First-principles data

In the lab, Ni3Sn (P63/mmc) shows a resistivity of 6.5 μΩ cm (single crystal, 300 K, resistivity with current along c). At the r²SCAN level, Ni<sub>3</sub>Sn (#139) shows a resistivity ρ at 300 K of 7.2 μΩ cm.

According to PBEsol, HfPtZn<sub>4</sub> (#191) has a resistivity ρ at 300 K of 16.4 μΩ cm.

According to PBEsol, GaN<sub>2</sub>Nb<sub>4</sub>Si (#187) has a resistivity ρ at 300 K of 32.6 μΩ cm.

According to PBEsol, ZrPd2Mg (P63/mmc) has a resistivity ρ at 300 K of 24.2 μΩ cm.

At the PBEsol level, Au<sub>2</sub>Ca<sub>3</sub> (#164) shows a resistivity ρ at 300 K of 33.2 μΩ cm.

At the r²SCAN level, AuInPd<sub>2</sub> (#139) shows a resistivity ρ at 300 K of 4.2 μΩ cm.

At the PBEsol level, AgSnTi (#194) shows a resistivity ρ at 300 K of 67.9 μΩ cm.

At the r²SCAN level, HfIn<sub>6</sub> (#225) shows a resistivity ρ at 300 K of 29.9 μΩ cm.